crystal  symmetry  case  expt.  method  remark  result
rutile-type zirconium oxide  -  -  ZrO2 (monoclinic, P21/c): smallest direct gap 5.3 eV (electron energy loss spectroscopy)  GLLB-SC  -  computed direct gap E_g,dir 6.749 eV
rhombohedral Pt3Cu4  No. 160  1.5 GPa  -  r2SCAN  -  V/N 13 Å³/atom
monoclinic Nb2MnTe4  No. 12  120° spin spiral  -  HSE06  -  maximum site-projected spin moment 4.259 μB; ΔE vs. the calculation with initially parallel spins -1.158 meV per Mn atom
trigonal In3BN2P2  No. 156  1.5 GPa  -  PBEsol  -  V/N 16 Å³/atom
orthorhombic CaAuIn  No. 62  3 GPa  -  PBEsol  -  DOS within ~0.4 eV of E_F 0.435 states/eV per atom
NaSnF2I  P21/m  -  -  TM  -  effective mass of electrons 0.73 m_0
C6H18SSi2  C2/c  at 2 GPa  -  PBEsol+D3(BJ)  -  computed direct gap E_g,dir 5.012 eV
cubic BaTiO3 (barium titanium oxide)  No. 221  12 GPa  BaTiO3 (Pm-3m) at ambient pressure: volume 12.87 Å³/atom (diffraction)  r2SCAN  -  V/N 12 Å³/atom
cubic Co4CuIn  No. 216  -  -  PBEsol  -  density ρ 9.249 g/cm³; average distance from each atom to its closest neighbor 2.489 angstrom; lattice parameter along the a axis 6.675 angstrom; mean Co-site bond distance (CN = 6) 2.360 angstrom
Ba2FeF6  I4/mmm  -  -  MACE-MPA-0 (machine-learned potential)  doubtful: it relaxed to a cell whose proportions differ from the given one's by over 8%; without LO-TO splitting  maximum zone-center phonon frequency (no LO-TO splitting) 416 cm^-1
triclinic Cu4P3S4  No. 2  -2.4% biaxial strain in (001), no Poisson relaxation  -  r2SCAN  doubtful  strain-induced change in total energy 9.663 meV/atom
cubic CrCo3  No. 221  -  -  MACE-MPA-0 (machine-learned potential)  -  formation energy 0.0 eV atom⁻¹
rhombohedral PbZnSTe  No. 160  0.5 GPa  -  PBEsol  -  DOS within ~0.2 eV of E_F 0.143 states/eV per atom
Cu2CoPbSe4  I-42m  -  -  HSEsol  -  computed band gap E_g 0.0 eV
rhombohedral Rb2K2CdBi2  No. 166  +2% equibiaxial strain in (10-10)  -  LDA  -  computed direct gap E_g,dir 0.278 eV
EuPd5  P6/mmm  +0.5% biaxial strain in the (0001) plane  -  PET-OMat-S (machine-learned potential)  -  strain-induced change in total energy 0.530 meV/atom; direction-averaged in-plane stress σ_ip (positive for tension) 0.890 GPa
orthorhombic Ba4Ga3Pb  No. 25  at the lattice parameters of Ba4Ga3Ge  -  LDA  -  DOS within ~0.2 eV of E_F 1.067 states/eV per atom
tetragonal Fe8Ag  No. 139  -2.4% equibiaxial strain in (001)  -  r2SCAN  -  DOS within ~0.2 eV of E_F 0.610 states/eV per atom; spin polarization near the Fermi level -58.70 %; maximum site-projected spin moment 2.736 μB
ScAgGa  P-6m2  -  -  MACE-MPA-0 (machine-learned potential)  without LO-TO splitting  maximum zone-center phonon frequency (no LO-TO splitting) 197 cm^-1
HfV2SiC4  P3m1  -  -  LDA  -  DOS within ~0.2 eV of E_F 0.666 states/eV per atom
tetragonal NaAuC2  No. 123  +2% equibiaxial strain in (001)  -  r2SCAN  -  computed band gap E_g 1.5 eV
tetragonal ordered Mg0.25Cd0.25Zn0.5Te  No. 119  -  -  MACE-MPA-0 (machine-learned potential)  -  formation energy -0.4 eV atom⁻¹
monoclinic C8H8BrNO2  No. 4  [100]–[010] shear strain: +4.5%  -  HSE06+D3(BJ)  doubtful  effective mass of electrons 5.36 m_0
Zr4GaB  P4/mcc  -  -  PET-OMAD-S (machine-learned potential)  -  K_0 104 GPa
hexagonal CaPdO3  No. 194  -  -  SCAN  -  effective mass of electrons 0.92 m_0
rhombohedral ordered Ge0.8125Si0.1875  No. 160  -  -  PBEsol  -  computed band gap E_g 0.3 eV
AcCuTeO6  P312  -  -  HSE06  -  magnetic moment per atom 0.2 μB per atom
cubic Rb3TaTe4  No. 217  -  -  PBEsol  -  V/N 41 Å³/atom
cubic NaHgBr3  No. 221  -  -  r2SCAN  -  DOS within ~0.2 eV of E_F 0.146 states/eV per atom
monoclinic Ge7Se6Te  No. 12  3 GPa  -  PBEsol  -  V/N 21 Å³/atom
tetragonal Ta2Ti2WRu3  No. 99  -  -  r2SCAN+SOC  -  formation energy -0.5 eV atom⁻¹
orthorhombic WRu2Al6  No. 69  -  -  rVV10  -  DOS within ~0.2 eV of E_F 0.742 states/eV per atom